orthorhombic PtSi [Pnma], -4.5% biaxial strain in the (001) plane by DFT (PBEsol) → unit-cell parameter a 5.334 Å, b lattice parameter 3.445 Å, unit-cell parameter c 6.213 Å, ρ_calc 12.98 g/cc, mean NN distance 2.399 Å, shortest bond length from Si to its first coordination sphere 2.399 Å; vs observed: PtSi (Pnma): a = 5.61, b = 3.6, c = 5.95 Å (powder, X-ray diffraction, on the paper's own axes); unstrained PtSi (Pnma): density 12.4 g/cm³ (300 K)
CaCdPb [P-62m], uniaxial strain ε = -1% along [1-100] by DFT (PBEsol) → density of states N(E) averaged over approximately E_F ± 0.2 eV 0.206 states/eV per atom, strain energy 0.540 meV per atom, uniaxial stress σ (positive in tension) -0.556 GPa
orthorhombic Co2Si, FM ordering by DFT (LDA) → density of states N(E) averaged over approximately E_F ± 0.4 eV 0.998 states/eV per atom, spin polarisation in the vicinity of the Fermi level -14.74 %, maximum atom-resolved spin moment 0.473 Bohr magnetons
Si2CGe [I-42d] by DFT (LDA) → lowest optical phonon frequency at Γ (imaginary shown as negative) 155.2 cm-1